Calculated properties

Task: estimate the r2SCAN+rVV10 result for tin bismuth selenide (SnBiSe) (space group P3m1).
Answer: unit-cell parameter a 4.313 angstrom and unit cell dimension c 11.23 angstrom

Q: What does DFT-r2SCAN give for VNiGa intermetallic (space group I4mm)?
A: The unit-cell parameter a is 2.676 angstrom, the unit cell dimension c is 10.38 angstrom, the density is 8.010 g/cc, the average distance from each atom to its closest neighbor is 2.507 angstrom and the shortest interatomic distance is 2.491 angstrom.

Task: estimate the DFT-r2SCAN result for tungsten tin fluoride (WSnF5) (space group C2/c).
Answer: unit-cell parameter a 8.890 angstrom, lattice parameter b 6.283 angstrom, unit cell dimension c 8.181 angstrom, density 6.203 g/cc, average distance from each atom to its closest neighbor 2.060 angstrom and conventional-cell β 111.3 deg

Q: What does DFT-r2SCAN give for Ca2GeSe4Sn (space group P2/m)?
A: The unit-cell parameter a is 7.237 angstrom, the lattice parameter b is 4.174 angstrom and the unit cell dimension c is 7.278 angstrom.

Task: estimate the DFT-r2SCAN result for gold incorporated on the ruthenium sublattice (Au_Ru) (4-fold site) in magnesium ruthenium arsenide (MgRu6As4) (space group P-6m2) (1 in 18).
Answer: unit-cell parameter a 7.239 angstrom, unit cell dimension c 3.693 angstrom, doped-site bond distance d_avg, averaged over the 4 nearest neighbours 2.608 angstrom and per-atom volume change ΔV/V0 1.165 %

Q: What does DFT-r2SCAN give for CaPtPdGa2 intermetallic (space group P4/nmm)?
A: The unit-cell parameter a is 4.146 angstrom and the unit cell dimension c is 10.84 angstrom.

Experiment gives FeAl3 (C2/m) a density of 3.896 g/cm³.
Task: estimate the DFT-HSE06 result for FeAl3 intermetallic (space group P4_2/mnm).
Answer: unit-cell parameter a 6.203 angstrom, unit cell dimension c 6.262 angstrom, density 3.771 g/cc, average distance from each atom to its closest neighbor 2.342 angstrom and mean interatomic distance between iron and its 9 nearest neighbouring atoms 2.424 angstrom

Experimentally, MoO2 (P42/mnm) has a = 4.847, c = 2.814 Å (diffraction). Experimentally, MoO2 (monoclinic (distorted rutile), P21/c) has a density of 6.5 g/cm³.
Task: estimate the DFT-r2SCAN result for rutile MoO2 (space group P42/mnm).
Answer: unit-cell parameter a 4.638 angstrom, unit cell dimension c 3.195 angstrom, density 6.181 g/cc, average distance from each atom to its closest neighbor 2.000 angstrom and mean interatomic distance between molybdenum and its 6 nearest neighbouring atoms 2.031 angstrom

Task: estimate the DFT-r2SCAN result for arsenic incorporated on the cadmium sublattice (As_Cd) in stannite CdCu2S4Sn (1 in 4).
Answer: unit-cell parameter a 5.647 angstrom, unit cell dimension c 10.70 angstrom, doped-site bond distance d_avg, averaged over the 4 nearest neighbours 2.509 angstrom and per-atom volume change ΔV/V0 0.519 %

Q: What does DFT-PBEsol give for Co4Pt intermetallic (space group I4/m)?
A: The unit-cell parameter a is 5.658 angstrom, the unit cell dimension c is 3.580 angstrom, the density is 12.48 g/cc, the average distance from each atom to its closest neighbor is 2.450 angstrom and the shortest interatomic distance is 2.428 angstrom.

In the lab, FeZrF6 (Fm-3m) shows a = 8.086 Å (ordered ReO3 type, cubic, 298 K).
Task: estimate the DFT-r2SCAN result for iron zirconium fluoride (FeZrF6) (space group Fm-3m).
Answer: unit-cell parameter a 8.108 angstrom

Task: estimate the DFT-r2SCAN result for nickel incorporated on the platinum sublattice (Ni_Pt) in Nb2Mn3Pt intermetallic (space group P6_3/mmc) (1 in 6).
Answer: unit-cell parameter a 4.771 angstrom, unit cell dimension c 8.267 angstrom, doped-site bond distance d_avg, averaged over the 12 nearest neighbours 2.630 angstrom and per-atom volume change ΔV/V0 -0.990 %

Q: What does DFT-r2SCAN give for ScNi2Ag intermetallic (space group P4/mmm)?
A: The unit-cell parameter a is 3.967 angstrom and the unit cell dimension c is 3.586 angstrom.

Task: estimate the DFT-HSE06 result for Bi2O2S3Sr2 (space group C2/m).
Answer: unit-cell parameter a 13.14 angstrom, lattice parameter b 3.975 angstrom and unit cell dimension c 9.558 angstrom

Q: What does DFT-PBEsol give for phosphorus incorporated on the sulfur sublattice (P_S) (3-fold site) in a sheet of palladium vanadium sulfide (Pd3V2S8) (12.5% P)?
A: The unit-cell parameter a is 7.109 angstrom, the thickness between the outermost atoms is 7.777 angstrom and the relative change in area per atom is -0.679 %.

In the lab, AlGeMn (P4/nmm) shows a = 3.914, c = 5.933 Å (Cu2Sb type).
Task: estimate the DFT-r2SCAN result for Cu2Sb-type AlGeMn.
Answer: unit-cell parameter a 3.858 angstrom and unit cell dimension c 5.976 angstrom

Q: What does DFT-r2SCAN give for carbon incorporated on the arsenic sublattice (C_As) (7-fold site) in As4Ni2Pd2TiZr2 (space group P1) (1 in 12)?
A: The unit-cell parameter a is 3.798 angstrom, the lattice parameter b is 6.477 angstrom, the unit cell dimension c is 7.313 angstrom and the per-atom volume change ΔV/V0 is -1.502 %.

Q: What does DFT-r2SCAN give for AuSbS2 (space group P-1)?
A: The unit-cell parameter a is 5.844 angstrom, the lattice parameter b is 6.542 angstrom, the unit cell dimension c is 6.619 angstrom, the density is 5.750 g/cc, the average distance from each atom to its closest neighbor is 2.333 angstrom and the shortest interatomic distance is 2.287 angstrom.

Q: What does DFT-r2SCAN give for germanium incorporated on the aluminum sublattice (Ge_Al) in copper zinc aluminum selenide (Cu2ZnAlSe4) (space group I-42m) (1 in 4)?
A: The unit-cell parameter a is 5.535 angstrom, the unit cell dimension c is 11.29 angstrom, the doped-site bond distance d_avg, averaged over the 4 nearest neighbours is 2.417 angstrom and the per-atom volume change ΔV/V0 is 0.210 %.

Task: estimate the DFT-r2SCAN result for strontium copper indium sulfide (SrCuInS3) (space group Cmcm).
Answer: unit-cell parameter a 3.885 angstrom, lattice parameter b 12.72 angstrom and unit cell dimension c 10.12 angstrom

Q: What does DFT-r2SCAN give for Hf substituting for Y in Mg3Y3CuSi2 (space group P-62m) (1 in 9)?
A: The unit-cell parameter a is 7.138 angstrom, the unit cell dimension c is 4.242 angstrom, the doped-site bond distance d_avg, averaged over the 15 nearest neighbours is 3.269 angstrom and the per-atom volume change ΔV/V0 is -2.156 %.

Q: What does DFT-r2SCAN give for P substituting for Si (site 2 of 8) in SnGe2Si4 (space group C2) (1 in 16)?
A: The unit-cell parameter a is 5.686 angstrom, the lattice parameter b is 39.25 angstrom, the unit cell dimension c is 4.030 angstrom, the doped-site bond distance d_avg, averaged over the 4 nearest neighbours is 2.393 angstrom and the per-atom volume change ΔV/V0 is -0.481 %.

Q: What does DFT-r2SCAN give for molybdenum incorporated on the copper sublattice (Mo_Cu) in chalcopyrite BCuS2 (1 in 10)?
A: The unit-cell parameter a is 5.001 angstrom, the unit cell dimension c is 9.075 angstrom and the per-atom volume change ΔV/V0 is 0.899 %.

Q: What does DFT-PBEsol give for lithium incorporated on the zinc sublattice (Li_Zn) in gadolinium zinc oxide (Gd2ZnO4) (space group C2/m) (1 in 4)?
A: The unit-cell parameter a is 13.36 angstrom, the lattice parameter b is 3.595 angstrom, the unit cell dimension c is 9.737 angstrom, the doped-site bond distance d_avg, averaged over the 2 nearest neighbours is 1.874 angstrom and the per-atom volume change ΔV/V0 is -0.803 %.

Q: What does DFT-r2SCAN give for gallium incorporated on the silicon sublattice (Ga_Si) (9-fold site) in lanthanum palladium silicide (LaPd6Si4) (space group P-6m2) (1 in 12)?
A: The unit-cell parameter a is 7.097 angstrom, the unit cell dimension c is 3.994 angstrom, the doped-site bond distance d_avg, averaged over the 9 nearest neighbours is 2.593 angstrom and the per-atom volume change ΔV/V0 is 0.505 %.

Q: What does DFT-r2SCAN give for As substituting for Se in CdAl4P4Se (space group R3m) (1 in 4)?
A: The unit-cell parameter a is 3.913 angstrom, the unit cell dimension c is 49.35 angstrom, the doped-site bond distance d_avg, averaged over the 4 nearest neighbours is 2.546 angstrom and the per-atom volume change ΔV/V0 is -0.139 %.

Task: estimate the DFT-PBEsol result for WCrB2 (space group I41md).
Answer: unit-cell parameter a 3.016 angstrom, unit cell dimension c 16.29 angstrom, density 11.54 g/cc, average distance from each atom to its closest neighbor 2.025 angstrom and shortest interatomic distance 1.816 angstrom

Task: estimate the DFT-r2SCAN result for tin incorporated on the antimony sublattice (Sn_Sb) (next to 2 Al, 1 Ga and 1 In) in indium gallium aluminum antimonide (InGaAlSb3) (space group Pm) (1 in 12).
Answer: unit-cell parameter a 7.669 angstrom, lattice parameter b 4.435 angstrom, unit cell dimension c 10.97 angstrom, doped-site bond distance d_avg, averaged over the 4 nearest neighbours 2.682 angstrom and per-atom volume change ΔV/V0 -0.093 %

Q: What does DFT-r2SCAN give for Ag2GeMnS4 (space group I-4)?
A: The unit-cell parameter a is 5.734 angstrom and the unit cell dimension c is 10.74 angstrom.

Q: What does DFT-r2SCAN give for La2Ir2Al3 intermetallic (space group C2/m)?
A: The unit-cell parameter a is 10.90 angstrom, the lattice parameter b is 4.152 angstrom, the unit cell dimension c is 7.378 angstrom, the density is 8.413 g/cc, the average distance from each atom to its closest neighbor is 2.708 angstrom and the conventional-cell β is 118.5 deg.

Q: What does DFT-r2SCAN give for arsenic incorporated on the sulfur sublattice (As_S) (site 1 of 3) in CdCu2S4Si (space group Pmn2_1) (1 in 16)?
A: The unit-cell parameter a is 7.587 angstrom, the lattice parameter b is 6.502 angstrom, the unit cell dimension c is 6.270 angstrom, the doped-site bond distance d_avg, averaged over the 4 nearest neighbours is 2.397 angstrom and the per-atom volume change ΔV/V0 is 1.156 %.

Q: What does DFT-r2SCAN give for As4Ga5InP2 (space group Pmm2)?
A: The unit-cell parameter a is 4.000 angstrom, the lattice parameter b is 4.000 angstrom and the unit cell dimension c is 17.07 angstrom.